Computed values

## titanium cobalt ruthenium silicide TiCoRu3Si10 (R3m)
PET-OMat-S (machine-learned potential) results
average volume per atom: 15.0 A^3/atom

## HfVN$_2$ (Pmmn, #59), Pmm2-ordered, unlike-pair fraction 50%
PBE results
average volume per atom: 10.2 A^3/atom

## GeSSe (P3m1, #156)
rev-vdW-DF2 results
average volume per atom: 21.7 A^3/atom

## PtGe (platinum monogermanide) (P6$_3$/mmc, #194)
PBEsol results
average volume per atom: 16.9 A^3/atom
measured: PtGe (Pnma): volume = 16.14 Å³/atom (diffraction)